Compound; Symmetry; Theory; Remark; ΔHf [eV/atom]; observed
Sn2Ge3Se5; Immm; r2SCAN; -; -0.23; -
PrAuO3; No. 167; PBEsol; -; -1.64; -
CoGe2; No. 140; WC; -; -0.17; -
Sc4InSnC2; No. 187; r2SCAN+SOC; -; -0.78; -
LaFeIrSn2; No. 119; PBEsol; not the ground state; -0.33; -
ScAl2Ga6; No. 191; LDA; -; -0.12; -
ScTi4In5; No. 123; optB88-vdW; doubtful: it includes the strain energy of another functional's geometry; -0.16; -
RhAgIr6; No. 123; r2SCAN; -; 0.23; -
ordered AgAl0.5Ga0.5Te2; No. 82; PBEsol+D3; doubtful: it includes the strain energy of another functional's geometry; -0.18; -
NpSbTe; No. 129; PBEsol; -; -0.44; -
C6H8P2O4S; No. 11; rVV10; -; -0.35; -
LaSb; F-43m; SCAN+rVV10; -; -0.81; LaSb (Fm-3m): formation enthalpy -261.1 kJ/mol (300 K, direct-reaction isoperibol calorimetry)
C5H9Br4Hg2NO2; No. 1; r2SCAN+rVV10; doubtful: it includes the strain energy of another functional's geometry; -0.50; -
Ti5Co3; No. 123; MS1; doubtful: it includes the strain energy of another functional's geometry; -0.43; -
ordered CdS0.2Se0.6Te0.2; No. 107; PBEsol; -; -0.41; -
ZnPbSn4N2; No. 187; optB88-vdW; -; 0.32; -
Mn5Ga2Sn; No. 119; PET-OMat-S (machine-learned potential); not the ground state; -0.01; -
Hf4TaSe8Te2; No. 156; SCAN; doubtful: it includes the strain energy of another functional's geometry; -1.19; -
ScPtAg2; No. 123; SevenNet-0 (machine-learned potential); -; -0.56; -
NiAgMn3; No. 8; PBEsol; -; 0.36; -
ordered Mg0.25Zn0.75Pt; No. 139; MACE-MPA-0 (machine-learned potential); -; -0.65; -
PbCd3S4; No. 8; PBEsol; -; -0.52; -
RuF2Br2; No. 65; optB88-vdW; not the ground state; -1.45; -
Zr6GeP2; No. 189; r2SCAN; -; -1.03; -
Sc2PdAg; No. 225; PBEsol; -; -0.58; -
BaYCu2Pb2; No. 164; MS-B86bl; -; -0.44; -
tetragonal AgGaS2; -; HSE06; -; -0.63; formation enthalpy -302.8 kJ/mol (298 K, EMF)
Zr2AuNiCu2In2; No. 115; optPBE-vdW; -; -0.35; -
Ba2SrY3Ag3Sn3; No. 44; r2SCAN; -; -0.48; -
Bi2O3; R3m; rVV10; -; -1.23; Bi2O3 (P21/c): formation enthalpy -573.9 kJ/mol
Lu2S2Te; No. 71; PBEsol; -; -1.79; -
Cs3TaSe4; No. 121; PBEsol; -; -1.03; -